DFT results

Calculations on monoclinic niobium ditelluride in C2/m, no. 12 with HSE06+D3(BJ) yield an average DOS within approximately ±0.2 eV of the Fermi level of 0.296 states/eV per atom.

With LAK, we obtain for Cu2InSn in Cmmm, no. 65 an average DOS within approximately ±0.2 eV of the Fermi level of 0.306 states/eV per atom and a mean Fermi velocity ⟨v_F⟩ of 11.14 10⁵ m/s.

With DFT-LDA, we obtain for ScPd2 in Fd-3m an average DOS within approximately ±0.2 eV of the Fermi level of 0.702 states/eV per atom.

Calculations on MoPd2Cu in I4/mmm, no. 139 with GGA-PBEsol yield an average DOS within approximately ±0.2 eV of the Fermi level of 0.785 states/eV per atom and a mean Fermi velocity ⟨v_F⟩ of 2.986 10⁵ m/s.

With HSE06 hybrid DFT, we obtain for Fe3CoPdIr in P3m1, no. 156 an average DOS within approximately ±0.2 eV of the Fermi level of 0.445 states/eV per atom, a spin polarisation near the Fermi level of -52.88 % and a maximum spin magnetic moment on a single atom of 3.389 μ_B.

Calculations on ZrNi5Ag2 in I4/mmm, no. 139 with WC yield an average DOS within approximately ±0.2 eV of the Fermi level of 0.614 states/eV per atom.

With AM05, we obtain for SrMoSe3 in Pm-3m, no. 221 an average DOS within approximately ±0.2 eV of the Fermi level of 0.701 states/eV per atom.

With optB88-vdW, we obtain for La2Mo2C3 in C2/m (+3% biaxial strain in the (100) plane) (remark: doubtful: the average over energy may be far from the value at the Fermi level itself, and can even change the other way) an average DOS within approximately ±0.2 eV of the Fermi level of 0.450 states/eV per atom.

In the lab, unstrained Ni0.5Pt0.5 (alloy, Fm-3m) shows an ordered moment of 0.28 μB (for Ni, magnetic diffuse neutron scattering). Calculations on L10 NiPt in P4/mmm (+3% shear strain between [001] and [100]) with r2SCAN+SOC yield an average DOS within approximately ±0.2 eV of the Fermi level of 1.035 states/eV per atom, a maximum spin magnetic moment on a single atom of 0.887 μ_B and a max. abs. orbital moment on a single atom of 0.096 μ_B.

Calculations on MnNiAl2 in P4/mmm, no. 123 with r2SCAN meta-GGA yield an average DOS within approximately ±0.2 eV of the Fermi level of 0.461 states/eV per atom, a mean Fermi velocity ⟨v_F⟩ of 4.578 10⁵ m/s, a spin polarisation near the Fermi level of 7.86 % and a maximum spin magnetic moment on a single atom of 3.053 μ_B.

With r2SCAN+rVV10, we obtain for LiYbMn2P2 in P-3m1, no. 164 (remark: not the ground state; doubtful) an average DOS within approximately ±0.2 eV of the Fermi level of 1.171 states/eV per atom.

With r2SCAN-L, we obtain for Sc6In2N in Fm-3m, no. 225 an average DOS within approximately ±0.2 eV of the Fermi level of 1.028 states/eV per atom.